Computed values

## alpha-WB
optB86b-vdW results
bulk modulus B: 350 GPa
expt.: bulk modulus 381 GPa (powder, radial X-ray diffraction in a diamond anvil cell to 36 GPa)

## Cs2W3O12Te in P6_3
r2SCANh results
cell parameter a: 7.319 angstrom
length of lattice vector c: 12.551 angstrom
expt.: a = 7.328, c = 12.408 Å (296 K, diffraction)

## Ba2B6O9(OH)4 in P21
PBE results
computed min. direct gap: 5.31 eV

## ceria (CeO2)
MS2 results
isotropic shear modulus: 79.0 GPa
effective isotropic Young modulus Y: 209 GPa
isotropic Poisson's ratio: 0.320
elastic constant C11: 363 GPa
elastic constant C12: 107 GPa
elastic constant C13: 107 GPa
expt.: shear modulus 82.7 GPa (cubic fluorite, ceramic, ultrasonic shear sound speed and XRD density), Young's modulus 200 GPa (ceramic, 297 K), Poisson's ratio 0.3 (fluorite), C11 403 GPa (fluorite, single crystal, 298 K), C12 105 GPa (Brillouin scattering)

## A15 Nb3Ge in Pm-3n
r2SCAN results
cell parameter a: 5.147 angstrom
expt.: a = 5.17 Å (A15, prepared from the melt, probably Ge-deficient)

## PrPt in Pnma
MACE-MPA-0 (a learned potential that was trained on PBE), at its own relaxed structure and not DFT's results
V/N: 24.9 Å^3/atom

## cubic SnRb2Br6
r2SCANh results
computed min. direct gap: 2.38 eV

## Cs3Bi2I6Cl3 in P-3m1, on the r2SCAN+rVV10 structure
G0W0 from HSE06 results
computed min. direct gap: 3.63 eV
expt.: band gap 2.07 eV

## Ca2CuO3 in Immm
revPBE+D3 results
elastic constant C33: 269 GPa
elastic constant C44: 104 GPa
elastic constant C66: 41.3 GPa

## Ca2N in R-3m
revPBE results
elastic constant C33: 51.0 GPa
elastic constant C44: 3.1 GPa
elastic constant C66: 34.7 GPa

## WAg2O4 in Pnn2
r2SCAN+D3 results
remark: the highest of several in any direction
ω_LO(Γ): 897 cm-1

## rhombohedral NbLiO3 in R3c
r2SCANh results
remark: of the electrons alone, at long wavelengths
refractive index n: 2.15
double refraction: 0.0614
expt.: refractive index 2.2 (average index), size of the birefringence 0.09 (single crystal, at 589 nm)

## GaLiSe2 in Pna2_1
revPBE+D3 results
cell parameter a: 6.797 angstrom
cell length b: 8.095 angstrom
length of lattice vector c: 6.512 angstrom
expt.: a = 6.832, b = 8.237, c = 6.535 Å (diffraction, on the paper's own axes)

## bcc V
HSEsol results
magnetic moment per atom: 0.68 Bohr magnetons per atom

## PbCsI2Br in Pnma
r2SCAN-L results
cell parameter a: 9.060 angstrom
cell length b: 11.691 angstrom
length of lattice vector c: 8.635 angstrom

## hexagonal Laves phase Fe2Sc in P6_3/mmc
PBE results
spin moment at the Fe site: 1.71 μB